Simulation summary

* hexagonal Ti7Si3 (space group #186): r2SCAN formation energy -0.56 eV/atom
* Cr6Ga2GeCN2 (space group Cmcm): r2SCAN calculated density 6.67 g/cm^3, formation energy ΔEcp relative to the most competing phases 23 meV atom⁻¹, cohesive energy (E_coh) 4.30 eV/atom, total DOS at the Fermi energy 0.51 per eV per atom
* Si2B11P (space group Cm): r2SCAN bulk modulus B 184 GPa
* NiFe10O16 (space group C2221): r2SCAN+U bulk modulus B 178 GPa
* hexagonal Cd3BeCr8S16 (space group #186): r2SCAN theoretical band gap Eg 1.24 eV
* triclinic ZnSnSiO5 (space group #1): r2SCAN+rVV10 magnetization M 0.00 μB/atom
* YZrAsS5 (space group P21): r2SCAN+rVV10 formation energy -1.44 eV/atom
* Fe6NiIr3 (space group R3m), (10-11) surface: r2SCAN surface energy per unit area 2.44 J m-2
* orthorhombic Sc4AlN5 (space group #31): r2SCAN formation energy -2.04 eV/atom
* Ca2FeSbO6 (space group P21/c): r2SCAN+U theoretical band gap Eg 2.55 eV
* hexagonal MgTe (space group #194): r2SCAN+rVV10 formation energy -1.00 eV/atom [observed: MgTe (phase not stated): formation enthalpy -50 kcal/mol (298 K)]
* rhombohedral NbCr4C3 (space group #166): r2SCAN bulk modulus B 154 GPa
* orthorhombic As2Se3(201) surface (space group #62): r2SCAN+D4 surface energy per unit area 0.20 J m-2
* CsSi (space group I41/acd), (001) surface: r2SCAN surface energy per unit area 0.23 J m-2
* monoclinic PdZrF8 (space group #15): r2SCAN+rVV10 theoretical min. direct gap 1.82 eV
* trigonal CuSe (space group #164): r2SCAN formation energy -0.20 eV/atom [observed: CuSe (P63/mmc): formation enthalpy -39.5 kJ/mol (powder, 298.15 K, calorimetry)]
* monoclinic YTaF8 (space group #14): r2SCAN+rVV10 formation energy -3.92 eV/atom
* trigonal In2GeTe4 (space group #164): r2SCAN+rVV10 formation energy -0.27 eV/atom
* B5O3N3 (space group Cc): r2SCAN shear modulus μ 44 GPa, tensile modulus 112 GPa
* ZnMn2UO6 (space group R3): r2SCAN+U+rVV10 magnetization M 0.00 μB/atom
* orthorhombic FeWCl6 (space group #51): derived from the RPA on the spins' coupling (on r2SCAN+U's orbitals) RPA stabilization energy of the lowest antiferro- or ferrimagnetic order over FM 257 meV per magnetic atom
* monoclinic RbTl2Fe3O6 (space group #4): r2SCAN+rVV10 shear modulus μ 15 GPa, tensile modulus 40 GPa
* triclinic Ba3Cu2O5 (space group #2): r2SCAN magnetization M 0.00 μB/atom
* Ca3HfO5 (space group P-1): r2SCAN theoretical min. direct gap 4.28 eV